Calculated properties

(021)-oriented FeMn5 surface (space group Cmmm) by r2SCAN => surface energy 2.02 J/m²
AlCsF6Zn (space group Pnma) by r2SCAN => net magnetic moment 0.00 μB per atom
(01-11)-oriented CV2 surface (space group P-3m1) by PBEsol => surface energy 2.76 J/m²
(001)-oriented As3PSi2Zn2 surface (space group C2) by r2SCAN => surface energy 0.88 J/m²
CaCo3(P2O7)2 (space group P21/c) by r²SCAN+U => formation energy -2.38 eV per atom
F4La2S (space group P-3m1) by HSE06 => calculated least direct gap 5.44 eV, calculated band gap with spin-orbit coupling 5.00 eV, density 4.16 g/cm³, energy above competing phases 338 meV/atom
Ca3GaPt3 (space group Cmcm), B at an interstitial site by r2SCAN => binding energy of one added B atom -0.93 eV, volume that one added B atom takes up 14.0 Å³, change of the cell's net moment with one B atom added 0.00 μB
CdCu2S3SeSn (space group Cm), H at an interstitial site by a hydrogen-like model (on r²SCAN's band mass) (remark: a hydrogen-like estimate) => defect's donor level, below the conduction-band bottom 0.01 eV, defect's deepest level, from the nearer band edge 0.01 eV
(001)-oriented CuGaTi2 surface (space group P4/mmm) by r2SCAN => surface energy 2.17 J/m²
Cu2GeS3SeZn (space group Cm) by the study of doping limits (r²SCAN, against HSE06's band edges) => n-type doping limit below the conduction-band bottom 0.74 eV, p-type doping limit above the valence-band top 0.13 eV
N3Ti4Zn (space group P63/mmc) by r2SCAN => volume 11.2 Å³ per atom
Y2Ni3Si5 (space group Ibam) by r2SCAN => shear modulus 84 GPa, Young's modulus 211 GPa
As3La4 (space group I-43d) by PBEsol => bulk modulus 69 GPa
Cd2Sn2Sb3P (space group C2) by r²SCAN+rVV10 => net magnetic moment 0.00 μB per atom
K2NiF4-type O4Sr2Zr by r²SCAN+rVV10 => formation energy -3.45 eV per atom
Mn6Co5Ga (space group P3m1), (01-14) surface by r2SCAN => surface energy 2.20 J/m²
A15 AuTa3 by r2SCAN => density 17.37 g/cm³, energy above competing phases 55 meV/atom, cohesive energy 6.88 eV/atom, states at Fermi level 1.47 per eV per atom
(100)-oriented GePtTe surface (space group P213) by the study of adsorption in HSE06+D4 (starting from r²SCAN+rVV10's structures) => adsorption energy of H by HSE06+D4 -0.27 eV
B2FeInO6 (space group R-3) by r²SCAN+U => shear modulus 88 GPa, Young's modulus 229 GPa
chalcopyrite AlCuTe2 by HSE06 => calculated least direct gap 2.21 eV, calculated band gap with spin-orbit coupling 1.99 eV [experimental value: band gap 2.06 eV]
AlCuP2S6 (space group P21/c) by r²SCAN+rVV10 => hole self-trapping energy 0.54 eV, depth of the self-trapped hole's level 1.07 eV
Mg6O8Sn (space group Fm-3m) by HSE06 => calculated band gap 5.57 eV
1T-HfS2 (space group P-3m1) by rev-vdW-DF2 => density 6.08 g/cm³, energy above competing phases -68 meV/atom [experimental value: density 6 g/cm³ (hexagonal)]
BeGeSb2 (space group I-42d) by r²SCAN+rVV10 => density 5.37 g/cm³, energy above competing phases 16 meV/atom, cohesive energy 3.36 eV/atom
S2ScTl (space group P63/mmc) by the study of doping limits (r²SCAN+rVV10, against HSE06's band edges) => n-type doping limit below the conduction-band bottom 0.31 eV, p-type doping limit above the valence-band top -1.13 eV, higher doping limit 0.31 eV
Cu4K2Se9Y4 (space group C2/m) by r²SCAN+rVV10 => bulk modulus 53 GPa
BaPd3Sn (space group Imma) by r²SCAN+rVV10 => net magnetic moment 0.00 μB per atom
Cl16K7NaPb4 (space group Cm) by r²SCAN+rVV10 => density 3.35 g/cm³, energy above competing phases 23 meV/atom, cohesive energy 3.38 eV/atom
(11-22)-oriented IKNiO6 surface (space group P312), ISPIN = 1 by r²SCAN+U => surface energy 0.64 J/m²
ordered Mg0.2Zn0.8O (space group P3m1), neutral O vacancy by r2SCAN => change of the net moment by a vacancy 0.00 μB
theta-CuAl2 (space group I4/mcm), neutral Cu vacancy by r2SCAN => change of the net moment by a vacancy 0.00 μB
Cr3Si-type Nb3Si by PBEsol => formation energy -0.41 eV per atom